DFT results

MnS2 (P-3m1) | DFT (LDA) | net magnetization: 0.75 μ_B/atom
S (C2/c), at 1.5 GPa | HSE06+D3 | atomic volume: 23.4 Å^3/atom [experiment: S (C2/c) at ambient pressure: volume = 24.55 Å³/atom (163 K, diffraction)]
MgCdSn2O6 (magnesium cadmium tin oxide) (R3) | vdW-DF-cx | harmonic average of the effective mass of holes over crystal directions: 2.149 m_0
HfCdGa2 intermetallic (P4/mmm) | DFT (PBEsol) | elastic-constant Debye temperature TD: 290.4 K
VTi2NbO8 (vanadium titanium niobium oxide) (Cmm2) | DFT (PBEsol) | density of states within about 0.4 eV of the Fermi energy: 0.393 states/eV per atom | spin polarization near EF: 73.36 % | maximum atom-resolved spin moment: 1.424 μB
C22H24S4 (P-1) | r²SCAN+D3(BJ) (remark: doubtful) | electron effective mass m*: 7.24 m_0
Mg2Sc2O5 (magnesium scandium oxide) (P63/mmc), uniaxially strained by -4.5% along [1-100] | SevenNet-l3i5 (machine-learned potential) | atomic volume: 12.4 Å^3/atom
PbSiAs2 (I-42d) | mBEEF | theoretical bandgap: 0.00 eV
Y4PbPTe2 (Imma) | DFT (r2SCAN) | E_f: -1.42 eV/atom
K2NiF4-type Ba2ZrO4, +4.5% [001]/[100] shear strain | DD-RSH-CAM | theoretical bandgap: 5.83 eV
Pd2AuMg (P42/mmc), +1% uniaxial strain along [110] | DFT (PBEsol) | density of states within about 0.4 eV of the Fermi energy: 0.305 states/eV per atom | E(ε) − E(0): 0.521 meV per atom | tension-positive uniaxial stress: 1.371 GPa
GdAlH6 (gadolinium aluminum hydride) (R-3m) | DFT (PBEsol) | E_f: -0.35 eV/atom
C14H24Si2 (C2/m), at 1.5 GPa | r²SCAN+rVV10 | theoretical Eg (direct): 4.755 eV
KTlCl2 (potassium thallium chloride) (R-3m) | DFT (PBEsol) | E_f: -1.47 eV/atom
CrRuFeAl intermetallic (F-43m) | WC | density of states within about 0.2 eV of the Fermi energy: 0.832 states/eV per atom | average electron speed at the Fermi level: 1.447 10⁵ m/s | spin polarization near EF: 89.57 % | maximum atom-resolved spin moment: 1.106 μB
Sn3Bi6SbAs2 (C2/m) | hybrid DFT (HSE06) | theoretical bandgap: 0.00 eV